First-principles data

Hg2SSe (space group Cm) by DFT (PBEsol) => average volume per atom 27.2 A^3/atom
CsCl-type rubidium iodide by DFT (PBE) => average volume per atom 45.2 A^3/atom; vs measured: RbI (Fm-3m): volume = 49.21 Å³/atom (diffraction)